cubic ZrN
functional: LDA
volume: 11.6 Å³/atom
experiment: volume = 11.99 Å³/atom (diffraction)